First-principles data

When GeSe0.75S0.25 (alloy, Pnma) is measured, the band gap is 1.27 eV (nanostructure, diffuse reflectance). hybrid DFT (HSE06) predicts that ordered GeSe0.75S0.25 in Pmn2_1 has a calculated least direct gap of 1.19 eV and a calculated band gap with spin-orbit coupling of 1.13 eV. Experimentally, O2Si (P42/mnm) has an optical gap of 8.75 eV (single crystal, 290 K, optical absorption threshold). hybrid DFT (HSE06) gives coesite (O2Si) in C2/c a calculated least direct gap of 7.99 eV. hybrid DFT (HSE06) predicts that BeCdS2 in Pna2_1 has a calculated least direct gap of 3.60 eV, a calculated band gap with spin-orbit coupling of 3.59 eV, a density of 4.04 g/cm³ and an energy above competing phases of 39 meV/atom. hybrid DFT (HSE06) gives B2N3Si in P-6 a calculated least direct gap of 2.75 eV.